First-principles data

Measurements on unstrained LuPO4 (I41/amd) find an optical gap of 8.6 eV (host exciton creation energy). We ran PBEsol on zircon-type LuPO4 [I41/amd] (+3% uniaxial strain along [001], other dimensions held) and found that its theoretical smallest direct gap is 5.664 eV.
When CsK2PO4 [I-42m, no. 121] (at 5 GPa) is calculated with LDA, the theoretical smallest direct gap is 4.254 eV.
When Mg2CdZnTe4 [P-4m2] (+3% biaxial strain in the (110) plane) is calculated with HSE06, the theoretical smallest direct gap is 2.184 eV.
As measured, GaP0.5As0.5 (alloy, F-43m) has a smallest direct gap of 2.04 eV (polycrystal, 1e+17 carriers per cm³, 300 K, electroreflectance). We ran B3PW91 on Ga2PAs [Pmc21] and found that its theoretical smallest direct gap is 2.141 eV.
In the lab, unstrained SiO2 (P42/mnm) shows an optical gap of 8.75 eV (single crystal, 290 K, optical absorption threshold). We ran DD-RSH-CAM on orthorhombic tridymite (silica) [C2221, no. 20] (-0.5% biaxial strain in the (001) plane) and found that its theoretical smallest direct gap is 11.03 eV.
When LiZn2GaS4 [I-42m, no. 121] is calculated with r2SCAN0, the theoretical smallest direct gap is 4.789 eV.
When Ge2Si [Imm2, no. 44] is calculated with HSEsol, the theoretical smallest direct gap is 1.564 eV.
We ran HSE06 on MgS2 [Pnnm, no. 58] and found that its theoretical smallest direct gap is 3.127 eV.